{"compound": "C14H4F6N4", "space_group": "P-1, No. 2", "method": "optPBE-vdW", "theoretical minimum vertical band gap [eV]": 2.076}
{"compound": "AgSbS2", "space_group": "Pnma, No. 62", "system": "+1% biaxial (010) strain at constant perpendicular cell length", "method": "PBEsol", "theoretical minimum vertical band gap [eV]": 1.210, "experiment": "unstrained AgSbS2 (miargyrite, monoclinic, Cc): band gap = 1.72 eV (powder, diffuse reflectance spectroscopy)"}
{"compound": "Sc2LuLa3O9", "space_group": "P3m1, No. 156", "system": "-3% biaxial (0001) strain at constant perpendicular cell length", "method": "SCAN", "theoretical minimum vertical band gap [eV]": 3.283}
{"compound": "LaAu5S4", "space_group": "P-1, No. 2", "method": "evGW0@r²SCAN", "theoretical minimum vertical band gap [eV]": 1.557}